Simulation summary

When Cd₂Mn₃O₈ (C2/m) is calculated with a Pourbaix diagram (r2SCAN+U, with tabulated energies of ions and oxides), the maximum fraction of atoms other than O and H dissolved or released as gas at pH 14 between 0.6 and 1.5 V is 100 %, the V(O-containing solid products)/V(parent) at maximum ΔG_pbx over 0.6 to 1.5 V, pH 14 is 0.00 and the max. ΔG_pbx (pH 14, 0.6 to 1.5 V) is 0.08 eV atom⁻¹.